Simulation summary

r2SCAN run on CaH3LiPd (space group #194) finished: mean atomic volume = 11.8 Å^3/atom
r²SCAN+rVV10 run on Rb2S4W (space group #62) finished: mean atomic volume = 29.8 Å^3/atom [measured: volume = 29.87 Å³/atom (diffraction)]
r2SCAN run on AlLiSi (space group #187) finished: mean atomic volume = 16.0 Å^3/atom [measured: AlLiSi (F-43m): volume = 17.38 Å³/atom (diffraction)]
r2SCAN run on AuSiAs (space group R3m) finished: mean atomic volume = 22.6 Å^3/atom
r2SCAN run on As2BaO11Ta2 (space group #166) finished: mean atomic volume = 15.6 Å^3/atom
r²SCAN+D4 run on Bi2I2SSb2 (space group #12) finished: mean atomic volume = 35.9 Å^3/atom
r2SCAN run on Be3LaRh6Si (space group #187) finished: mean atomic volume = 13.7 Å^3/atom
r²SCAN+rVV10 run on Na3Cu3P2 (space group P-3m1) finished: mean atomic volume = 21.8 Å^3/atom
r2SCAN run on ScTc4Zr (space group #216) finished: mean atomic volume = 16.9 Å^3/atom
r2SCAN run on Be3Rh (space group #139) finished: mean atomic volume = 9.5 Å^3/atom
r2SCAN run on AsNiP (space group #198) finished: mean atomic volume = 14.6 Å^3/atom
r²SCAN+rVV10 run on Lu2Ir2Si (space group Immm) finished: mean atomic volume = 18.5 Å^3/atom
r2SCAN run on LiGaS2 (space group Pna21) finished: mean atomic volume = 20.1 Å^3/atom [measured: volume = 19.90 Å³/atom (diffraction)]
r2SCAN run on H2Rh (space group #225) finished: mean atomic volume = 6.8 Å^3/atom
r2SCAN run on Be4CuPt (space group #216) finished: mean atomic volume = 9.4 Å^3/atom
r2SCAN run on RbCaRhH6 (space group F-43m) finished: mean atomic volume = 13.8 Å^3/atom
PBE run on Ag2CaSn2Te4 (space group #166) finished: mean atomic volume = 30.5 Å^3/atom
r²SCAN+rVV10 run on PtS4SiTl2 (space group #140) finished: mean atomic volume = 23.1 Å^3/atom
r2SCAN run on CsB(OH)4·2H2O (space group #114) finished: mean atomic volume = 9.8 Å^3/atom
r2SCAN run on Be15Cu8Ti6 (space group #225) finished: mean atomic volume = 10.6 Å^3/atom
r2SCAN run on Cd2LiPd (space group #225) finished: mean atomic volume = 17.0 Å^3/atom
r²SCAN+rVV10 run on orthorhombic ZnSnN2 (space group Pna21) finished: mean atomic volume = 13.4 Å^3/atom
PBE run on PtSeSn (space group #29) finished: mean atomic volume = 21.5 Å^3/atom
r2SCAN run on LiNaS3Si (space group #9) finished: mean atomic volume = 21.6 Å^3/atom